Within DFT (PBEsol), Mg$_2$HfTiO$_6$ [I4/m, tetragonal] is found to have an electron effective mass m* of 0.35 m_0. Co$_2$NiSi$_6$ [P$\bar{3}$m1, trigonal] was studied in DFT (PBEsol), where its lattice parameter a equals 3.759 angstrom, its lattice parameter c equals 9.266 angstrom, its density ρ equals 5.054 g/cm3 and its average nearest-neighbor distance ⟨d$_{NN}$⟩ equals 2.285 angstrom. Al$_3$P$_2$As [I$\bar{4}$m2, tetragonal] was studied in optB88-vdW, where its harmonic average of the effective mass of holes over crystal directions equals 0.310 m_0. Within SCAN, H$_2$TeO$_4$ (metatelluric acid) [P2$_1$2$_1$2$_1$, orthorhombic] (under biaxial strain of -2.25% in the (001) plane) is found to have a calculated band-gap energy of 2.25 eV. Within GFN1-xTB (tight binding), In$_5$P$_2$As$_3$ [Imm2, orthorhombic] ((010) in-plane biaxial strain of +2%, no out-of-plane cell relaxation) is found to have a softest optical mode frequency at q = 0 (negative if unstable) of 30.76 cm^-1. Within r²SCANh, Pb2HfTiO6 [P4mm] (-1.5% biaxial strain in the (100) plane) is found to have a calculated direct band gap of 3.895 eV. Hf$_8$C$_3$N$_3$ [C2/m, monoclinic] (under biaxial strain of +1% in the (001) plane) was studied in r2SCAN meta-GGA, where its cell volume per atom equals 13.8 A^3/atom. Experiment gives InSe (R3m) a band gap of 1.35 eV (at an unstated temperature, from exciton peaks in transmission). Within LDA (VWN), γ-InSe [R3m] (remark: doubtful: the gap is so narrow that the bands may be crossed or inverted) is found to have a calculated band-gap energy of 0.10 eV. LiNiP$_2$O$_7$ [C2, monoclinic] (under biaxial strain of +1.6% in the (100) plane) was studied in r2SCAN meta-GGA, where its largest Ni–ligand distance in the first coordination shell equals 2.129 angstrom and its out-of-plane strain normal to (100) equals -1.008 %. Ga$_2$Al$_2$NP$_3$ [Pm, monoclinic] ([010]–[001] shear strain: +1.5%) was studied in DFT (PBE), where its average nearest-neighbor distance ⟨d$_{NN}$⟩ equals 2.165 angstrom, its min. Al–1NN distance equals 1.951 angstrom and its largest Al–ligand distance in the first coordination shell equals 2.304 angstrom. Cs4WSO6 [P3] was studied in r2SCAN meta-GGA (remark: doubtful: it includes the strain energy of another functional's geometry), where its formation energy equals -1.89 eV/atom. In experiments on C (phase not stated), the density is 2.25 g/cm³ (black form). Within DFT (PBE), 4H-carbon is found to have a density ρ of 3.498 g/cm3, an average nearest-neighbor distance ⟨d$_{NN}$⟩ of 1.544 angstrom, a lattice parameter a of 2.518 angstrom, a lattice parameter c of 8.305 angstrom and a mean C-site bond distance (CN = 4) of 1.547 angstrom.